Calculated properties

compound  space group  system  functional  remark  result  observed
AuBe  Pm3̄m  -  DFT-LDA  -  density of states within about 0.2 eV of the Fermi level 0.227 states/eV per atom; mean Fermi velocity 13.43 10⁵ m/s; energy relative to the P213 structure -1.96 meV/atom  -
IrCu₃  Cmmm  12 GPa  AM05  -  density of states within about 0.2 eV of the Fermi level 0.532 states/eV per atom; mean Fermi velocity 5.188 10⁵ m/s  -
Mo₂Ti₃N₅  I4/mmm  -  LAK  -  density of states within about 0.2 eV of the Fermi level 0.499 states/eV per atom  -
AgIn  Cmmm  -  DFT (PBE)  -  density of states within about 0.2 eV of the Fermi level 0.321 states/eV per atom; mean Fermi velocity 11.47 10⁵ m/s  -
Nd₂FeO₄  I4/mmm  -  PBEsol+U  doubtful  density of states within about 0.2 eV of the Fermi level 0.483 states/eV per atom; spin polarisation near the Fermi level 11.13 %  -
Mn₃Ir₂Al₃  P6̄m2  -  DFT (PBE)  -  density of states within about 0.2 eV of the Fermi level 0.599 states/eV per atom; spin polarisation near the Fermi level -30.27 %; largest spin moment on one atom 3.306 μB  -
In₃AlNSb₃  Pmm2  ε_biax = +1% in the (001) plane  AM05  -  density of states within about 0.2 eV of the Fermi level 0.192 states/eV per atom  -
TiWSi₄  Amm2  ε_biax = -1.2% in the (001) plane  TPSS  -  density of states within about 0.2 eV of the Fermi level 0.545 states/eV per atom; energy relative to the unstrained cell 4.178 meV/atom; mean in-plane stress, positive in tension -3.711 GPa  -
Ru₂PtAgAl  I4mm  uniaxial [110] strain of +4.5%, laterally clamped  DFT (PBEsol)  -  density of states within about 0.2 eV of the Fermi level 1.180 states/eV per atom; uniaxial stress, positive in tension 13.13 GPa  -
NiCuAl₂  P4/mmm  +2% strain applied along the [001] axis  DFT (PBEsol)  -  density of states within about 0.2 eV of the Fermi level 0.224 states/eV per atom; mean Fermi velocity 9.173 10⁵ m/s; energy relative to the unstrained cell 0.878 meV/atom; uniaxial stress, positive in tension 1.347 GPa  -
Sr₂CuCl₄I₂  I4/mmm  -  DFT-LDA  doubtful: it relaxed to a cell whose proportions differ from the given one's by over 8%  density of states within about 0.2 eV of the Fermi level 0.405 states/eV per atom  -
Mn3Ge  Pm-3n  +2% uniaxial strain along [001], other dimensions held  DFT (PBEsol)  -  density of states within about 0.2 eV of the Fermi level 1.455 states/eV per atom; spin polarisation near the Fermi level 42.44 %; largest spin moment on one atom 0.997 μB; energy relative to the unstrained cell 4.620 meV/atom; uniaxial stress, positive in tension 6.345 GPa  unstrained Mn3Ge (hexagonal, P63/mmc): ordered moment 2 μB (for Mn, neutron diffraction)
Ag₂Cu₃  R3̄m  [11̄00]–[0001] shear strain: +2.25%  r2SCAN meta-GGA  -  density of states within about 0.2 eV of the Fermi level 0.272 states/eV per atom; energy relative to the unstrained cell 0.767 meV/atom; shear stress 0.701 GPa  -
PbHgSSe  Pmm2  -  DFT (PBE)  doubtful  density of states within about 0.2 eV of the Fermi level 0.102 states/eV per atom  -
rock-salt chromium mononitride  -  -  DFT (PBE)  not the ground state  density of states within about 0.2 eV of the Fermi level 1.010 states/eV per atom; mean Fermi velocity 2.225 10⁵ m/s; spin polarisation near the Fermi level 75.74 %; largest spin moment on one atom 2.598 μB  ordered moment 2.4 μB (for Cr, in the orthorhombic phase below the Néel point, by neutron diffraction)
ThCu₂Sn₂  P4/nmm  -  DFT-LDA  -  density of states within about 0.2 eV of the Fermi level 0.301 states/eV per atom  -
NiAgSi₄  P4/mmm  ε_biax = -3% in the (001) plane  DFT (PBE)  -  density of states within about 0.2 eV of the Fermi level 0.390 states/eV per atom  -
hafnium mononitride  P6₃/mmc  +2.4% strain applied along the [0001] axis  DFT (PBE)  -  density of states within about 0.2 eV of the Fermi level 0.285 states/eV per atom; energy relative to the unstrained cell 10.55 meV/atom; uniaxial stress, positive in tension 11.69 GPa  -
KOsCa₂O₆  Fm3̄m  -  DFT (PBE)  -  density of states within about 0.2 eV of the Fermi level 0.468 states/eV per atom; spin polarisation near the Fermi level 32.86 %; largest spin moment on one atom 0.362 μB  -
WCrCN  I4̄m2  -  DFT-LDA  -  density of states within about 0.2 eV of the Fermi level 0.681 states/eV per atom; spin polarisation near the Fermi level 15.19 %; largest spin moment on one atom 1.662 μB  -
A15 Cr₃Ga  Pm3̄n  cell parameters taken from V₃Ga  DFT (PBEsol)  -  density of states within about 0.2 eV of the Fermi level 0.790 states/eV per atom; largest spin moment on one atom 0.000 μB  -
SnCuO2  P4mm  -  DFT-LDA  doubtful: it relaxed to a cell whose proportions differ from the given one's by over 8%  density of states within about 0.2 eV of the Fermi level 0.451 states/eV per atom; mean Fermi velocity 3.367 10⁵ m/s  -
ThSi  P63/mmc  started as wurtzite  optB88-vdW  -  density of states within about 0.2 eV of the Fermi level 0.296 states/eV per atom; mean Fermi velocity 2.774 10⁵ m/s  -
NiFe  P4/nmm  ε_biax = +2% in the (110) plane  WC  -  density of states within about 0.2 eV of the Fermi level 0.946 states/eV per atom; mean Fermi velocity 3.001 10⁵ m/s; spin polarisation near the Fermi level -41.29 %; largest spin moment on one atom 2.541 μB  unstrained Fe0.5Ni0.5 (alloy, Fm-3m): ordered moment 2.6 μB (for Fe, neutron diffraction and magnetometry)